{"formula": "Sc2Ag3Ge3", "sg": "P4/mmm", "xc": "r2SCAN", "calculated band gap [eV]": 0.00}
{"formula": "zircon-type ScVO4", "sg": "I41/amd", "expt.": "optical gap 3.49 eV (77 K, lowest band of the luminescence excitation spectrum)", "xc": "r2SCAN", "calculated band gap [eV]": 3.02}